{"compound": "AgPd2Zn", "space_group": "Fm-3m", "method": "rMS-RPBEl", "ΔEf [eV atom⁻¹]": -0.29}
{"compound": "MgAu5Ag2", "space_group": "I4/mmm", "system": "-1.5% biaxial strain in the (100) plane", "method": "r2SCAN", "cell parameter along the c axis [angstrom]": 16.45, "volumetric mass density [g/cm^3]": 14.79, "average distance from each atom to its closest neighbor [angstrom]": 2.858, "minimum distance from Ag to its nearest neighbors [angstrom]": 2.870, "first-shell Ag bond distance (max.) [angstrom]": 2.965, "ε⊥ (normal to the (100) plane) [%]": 2.326}
{"compound": "H4ZnO2F2", "space_group": "C2/m", "method": "BEEF-vdW", "volume per atom [Å^3/atom]": 9.2}
{"compound": "CoNi3GeSi3", "space_group": "R3", "system": "+3% biaxial strain in the (0001) plane", "method": "PBEsol", "volume per atom [Å^3/atom]": 11.6}
{"compound": "ScWCo", "space_group": "Imma", "method": "PBEsol", "volumetric mass density [g/cm^3]": 10.30, "a [angstrom]": 5.076, "unit-cell parameter b [angstrom]": 5.201, "average of the 12 shortest interatomic distances from the Co site [angstrom]": 2.759}
{"compound": "Mn2V2O7", "space_group": "C2/c", "method": "PBEsol", "highest spin magnetic moment among all atomic sites [μB]": 3.844, "experimental value": "Mn2V2O7 (alpha, triclinic, P-1): ordered moment = 5.19 μB (single crystal, for Mn, 4 K, single-crystal neutron diffraction refinement)"}
{"compound": "HfPdAg", "space_group": "I4mm", "system": "+1% uniaxial strain along [110]", "method": "CHGNet 0.3.0 (machine-learned potential)", "volume per atom [Å^3/atom]": 18.1}
{"compound": "YPo", "space_group": "P63/mmc", "method": "r2SCAN", "frequency of the lowest Γ-point optical mode (negative values denote imaginary frequencies) [1/cm]": 76.50}